DFT results

## HfTi3N2 (Amm2), (010) surface, 10.4 Å film
rev-vdW-DF2 results
work function: 3.7 eV

## ScGaAlN₃ (I4mm), substitutional S on the N site (next to 1 Al, 1 Ga and 4 Sc), doped with 16.7% sulfur and biaxially strained by -2% in the (001) plane
PBEsol results
lattice constant a: 2.987 Å
lattice constant c: 15.23 Å
mean distance from the doped site to its 6 nearest neighbours: 2.457 Å
change in volume per atom: 18.53 %

## PtCoCu₆ (P4/mmm)
PBE results
net moment: 0.2 μB/atom

## niningerite (MgS)
PET-OMAD-S+D3(BJ) (machine-learned potential) results
volume: 17 Å³/atom
expt.: volume = 17.61 Å³/atom (diffraction)

## CsGaS2-mC16 (C2/c)
r²SCAN results
volume: 32 Å³/atom
expt.: volume = 30.83 Å³/atom (diffraction)

## Zr₃CN (R3̄), neutral C self-interstitial, periodic cell with 30 atoms
PBEsol results
largest shift of a host atom: 0.129 Å

## NiPt (R3̄m), (112̄0) facet, 5.4-Å-thick slab
LDA results
net moment: 0.6 μB/atom

## Sc₂Ni₂Sn (P4/mbm), neutral Sn on the Ni site, vs. pure elements, 30 atoms/cell
r²SCAN results
remark: doubtful: it includes the strain energy of another functional's geometry
defect formation energy: 0.9 eV

## Ge₇Si₃ (Cm)
PBE results
calculated widest gap near the Fermi level: 0.629 eV
calculated gap between filled and empty levels: 0.629 eV

## Sb₄Se₃Te₃ (Cm), 2D sheet, 1 ML
LDA results
calculated band gap: 0.7 eV
expt.: bulk Sb2Se1.5Te1.5 (alloy): optical gap = 0.09 eV (optical properties)

## GaAlAs₂ (P3m1), (112̄0) facet, 8.1-Å-thick slab
HSE06@PBE results
calculated smallest direct gap: 2.308 eV

## CaB₃C₃ (R3m)
r²SCAN results
density of states within about 0.4 eV of the Fermi level: 0.302 states/eV per atom